1. BSe (R-3m): r2SCAN+D3(BJ) a-axis length 3.251 angstrom, cell parameter along the c axis 21.16 angstrom, crystal density 4.617 g/cm^3, avg. NN distance r_NN 1.885 angstrom, minimum first-shell coordination distance d_min of Se 2.090 angstrom, first-shell Se bond distance (max.) 2.090 angstrom
2. CsRb4Cl5 (#71): r2SCAN+D3(BJ)-ATM m_e* 0.43 m₀
3. PtAu5 (Cmmm), -3.6% biaxial strain in the (100) plane: HSE06 density of states N(E) averaged over approximately E_F ± 0.2 eV 0.216 states/eV per atom, E_strained − E_unstrained 16.54 meV per atom, average in-plane stress (σ_xx + σ_yy)/2 (tensile > 0) -5.572 GPa
4. MoSi2-type Au2Al (I4/mmm): LDA lowest q = 0 optical phonon frequency ν_opt (minus sign if imaginary) 93.56 cm⁻¹
5. CaRhN (P4/mmm): optB88-vdW mean ρ_0 × λ over crystal directions 10.15 10⁻¹⁶ Ω m², ab-plane ρ × λ 33.93 10⁻¹⁶ Ω m², (ρλ)_c 4.228 10⁻¹⁶ Ω m², Poisson's ratio from the Hill-averaged bulk and shear moduli 0.319
6. SrCa2I6 (#174): PBEsol shear modulus (VRH average) 7.52 GPa, E_VRH 20.84 GPa, maximum zone-centre vibrational frequency of the computational cell 151.0 cm⁻¹, Poisson's ratio from the Hill-averaged bulk and shear moduli 0.385
7. Cd7S3SeTe3 (#160): HSE06 m_e* 0.13 m₀
8. Lu2B2O4SeS (#8): PBEsol lowest q = 0 optical phonon frequency ν_opt (minus sign if imaginary) 72.59 cm⁻¹, orientationally averaged electronic relative permittivity ε_r,∞ 4.251, mean long-wavelength refractive index 2.062
9. Cs4Au2PAs (#38): r²SCAN m_h* (harmonic average over directions) 0.907 m₀, maximum zone-centre vibrational frequency of the computational cell 288.3 cm⁻¹
10. NaBrF2 (#194): BEEF-vdW (remark: without LO-TO splitting) highest-frequency Γ mode without LO–TO splitting 483 cm⁻¹
11. InB4P2Sb3 (#160), 4 GPa: r²SCAN a-axis length 3.644 angstrom, cell parameter along the c axis 45.62 angstrom, crystal density 5.557 g/cm^3, avg. NN distance r_NN 2.128 angstrom, ⟨d_NN⟩ (B site, 4-fold coordination) 2.192 angstrom
12. SnC (#44): HSE03 theoretical band-gap energy 0.00 eV
13. CaO3 (#41): HSE06 theoretical minimum direct energy gap 4.690 eV
14. In3Ga2P4Sb (#8), applied [100]–[010] shear of +0.75%: HSE06 (remark: without LO-TO splitting) highest-frequency Γ mode without LO–TO splitting 360 cm⁻¹
15. PtRh3 (#65): PBEsol electrical resistivity at 300 K 5.9 micro-ohm cm
16. Ca2Ag2SeTeF2 (#99), at the lattice parameters of Sr2Ag2SeTeF2: HSE06 (remark: without LO-TO splitting) highest-frequency Γ mode without LO–TO splitting 258 cm⁻¹
17. VNi (#10): PBEsol compression modulus 227 GPa
18. hexagonal WSi2, +2% biaxial strain parallel to (10-10): PBEsol average volume per atom 13.7 Å^3/atom [experiment: unstrained WSi2 (I4/mmm): volume = 13.48 Å³/atom (diffraction)]
19. InGeS3 (#12), -3% biaxial strain parallel to (001): r2SCAN+D3(BJ) E_strained − E_unstrained 10.32 meV per atom, average in-plane stress (σ_xx + σ_yy)/2 (tensile > 0) -2.404 GPa
20. HfTiN2O (#107), +1.6% biaxial (110) strain at constant perpendicular cell length: PBEsol (remark: without LO-TO splitting) highest-frequency Γ mode without LO–TO splitting 758 cm⁻¹
21. CdZn4S4Te (#160), at the lattice parameters of MgZn4S4Te: HSE06 theoretical band-gap energy 1.08 eV
22. ZrNiSi2 (#99): r²SCAN density of states N(E) averaged over approximately E_F ± 0.4 eV 0.350 states/eV per atom
23. ZnWSe4 (#15): LDA density of states N(E) averaged over approximately E_F ± 0.4 eV 0.307 states/eV per atom
24. LaAlSi (#109): HSEsol theoretical band-gap energy 0.00 eV
25. Ca2ReNi2 (#12): PBEsol polycrystalline transverse sound velocity 2.478 km s⁻¹, Debye temperature (elastic) 311.6 K
26. Cd3HgS2Se2 (#160), +3% biaxial (10-10) strain at constant perpendicular cell length: PET-MAD-S 1.6 (machine-learned potential) (remark: without LO-TO splitting) highest-frequency Γ mode without LO–TO splitting 259 cm⁻¹
27. MgPdCuGa (#216), at the lattice parameters of MgPdCuSi: r²SCAN density of states N(E) averaged over approximately E_F ± 0.2 eV 0.276 states/eV per atom, mean Fermi speed 11.56 10⁵ m/s
28. 3R-MoS2 (R3m): BEEF-vdW average volume per atom 19.5 Å^3/atom [experiment: volume = 17.73 Å³/atom (diffraction)]
29. Ti5Ga (Cmmm), +1% uniaxial strain along [001]: r²SCAN first-shell Ti bond distance (max.) 2.903 angstrom
30. TiIrSi (#62): PBEsol (remark: without LO-TO splitting) highest-frequency Γ mode without LO–TO splitting 458 cm⁻¹
31. Ti2Sn2O7 (#12): AM05 m_e* 0.19 m₀
32. LiCa2PSe (#123), -4.5% biaxial (001) strain at constant perpendicular cell length: HSE06 theoretical minimum direct energy gap 2.091 eV